Crystal & Symmetry & Functional & Remark & Result & experiment \\
\hline
α-Bi$_2$Se$_3$ & - & vdW-DF-cx & - & mean atomic volume 28.3 Å3/atom & volume = 28.38 Å³/atom (diffraction) \\
antifluorite Mg$_2$Ge & Fm$\bar{3}$m & BLYP & of the electrons alone, at long wavelengths & refractive index 4.13; birefringence Δn 0.000 & refractive index = 3.73 \\